DFT results

Ba4Cd2SbAs3 (Cm) by r²SCAN+rVV10 → magnetic moment 0.00 μ_B/atom
orthorhombic Na2 S1 Se2 Ti1 (No. 59) by DFT-HSE06 → theoretical min. direct gap 2.18 eV
monoclinic bismuth bromide (BiBr3) (No. 12) by r²SCAN+rVV10 → E_f -0.81 eV atom⁻¹ [lab value: BiBr3 (P21/c): formation enthalpy -276 kJ/mol (at 298 K)]
Li2Ca (Fd-3m) by DFT-r2SCAN → crystal density 1.05 g/cc, energy relative to competing phases -18 meV atom⁻¹, crystal binding energy relative to isolated atoms 1.77 eV atom⁻¹, D(EF) 0.72 per eV per atom
LiRuP (P4/nmm) by DFT-PBEsol → resistivity of a square wire of width 8 nm at 300 K 30.3 μΩ·cm
monoclinic Li1 S2 Sb1 (No. 15) by r²SCAN+rVV10 → crystal density 3.81 g/cc, energy relative to competing phases 10 meV atom⁻¹, crystal binding energy relative to isolated atoms 3.43 eV atom⁻¹
tetragonal La-Zn-Tl compound LaZn2Tl2 (No. 139) by DFT-r2SCAN → magnetic moment 0.00 μ_B/atom
RbNa(BF4)F (P3m1) by DFT-PBEsol → magnetic moment 0.00 μ_B/atom
monoclinic strontium metaniobate (SrNb2O6) (No. 12) by DFT-PBEsol → magnetic moment 0.00 μ_B/atom
KI2O5F (Pc), start: r²SCAN by G₀W₀@r²SCAN → min. Eg^dir (G0W0, r2SCAN start) 5.57 eV, difference between the direct and fundamental band gaps (G0W0 from r2SCAN) 0.07 eV
K2CdI4 (P21) by DFT-r2SCAN → E_f -1.29 eV atom⁻¹
rhombohedral Bi1 C2 Na1 O6 (No. 148) by r²SCAN, on the structure from r²SCAN → high-frequency dielectric constant calculated with r2SCAN 3.32
cubic Ba1 O6 Sb1 Sr1 Y1 (No. 216) by DD-r²SCANH with spin-orbit coupling → theoretical bandgap energy 7.06 eV
skutterudite iridium triarsenide by DFT-r2SCAN → E_f -0.49 eV atom⁻¹
trigonal Al1 Ge1 S3 (No. 162) by r²SCAN+D4 → volume 20.4 Å3/atom
tetragonal tin tantalum oxide Sn2Ta2O7 (No. 109) by DFT-HSE06 → theoretical min. direct gap 2.74 eV
tetragonal Nb-Zn-Al compound NbZnAl2 (No. 119) by DFT-r2SCAN → magnetic moment 0.00 μ_B/atom
LiGaF3 (P-1), temperature: 300 by DFT-r2SCAN → max. principal κL (300 K, BTE, r2SCAN) 2.48 W m⁻¹ K⁻¹, κ_lat along the lowest-conductivity axis (T = 300 K, BTE, r²SCAN) 1.76 W m⁻¹ K⁻¹, r2SCAN Boltzmann-transport lattice thermal conductivity anisotropy (highest/lowest direction) at 300 K 1.41, average LTC at 300 K excluding isotope scattering, from r2SCAN Boltzmann transport calculations 2.22 W m⁻¹ K⁻¹, mean relative phonon linewidth at 300 K (BTE, r2SCAN) 6.7 %, Wigner coherence term as a fraction of the total lattice thermal conductivity at 300 K (r2SCAN, Boltzmann transport) 20 %
RbBr3 (Pnma) by DFT-r2SCAN (remark: without LO-TO splitting) → highest optical phonon frequency at Γ 211 cm-1
L12 TiCo3 (Pm-3m), wavelength: 633, thickness: 10 by r²SCAN, for the best-conducting or the mean polarisation → energy of the first plasmon for the polarisation of highest conductivity or averaged over polarisations 13.46 eV
tetragonal cadmium titanium sulfide CdTiS3 (No. 122) by r²SCAN with independent particles and HSE06's gap, where absorption reaches 1 per μm (remark: by direct transitions alone, 0.25 eV above the indirect gap) → absorption onset (α = 1 μm⁻¹) 2.82 eV
Zr2SiAs3 (P-4m2) by DFT-r2SCAN → crystal density 6.49 g/cc, crystal binding energy relative to isolated atoms 5.01 eV atom⁻¹, D(EF) 0.262 per eV per atom
tetragonal Ag4 Br1 Sb1 Se4 (No. 82) by DFT-HSE06 → theoretical min. direct gap 1.35 eV
SrCdSbH (P4/nmm) by r²SCAN, Reuss's bound at 300 K → r2SCAN-calculated K_Reuss at 300 K 33 GPa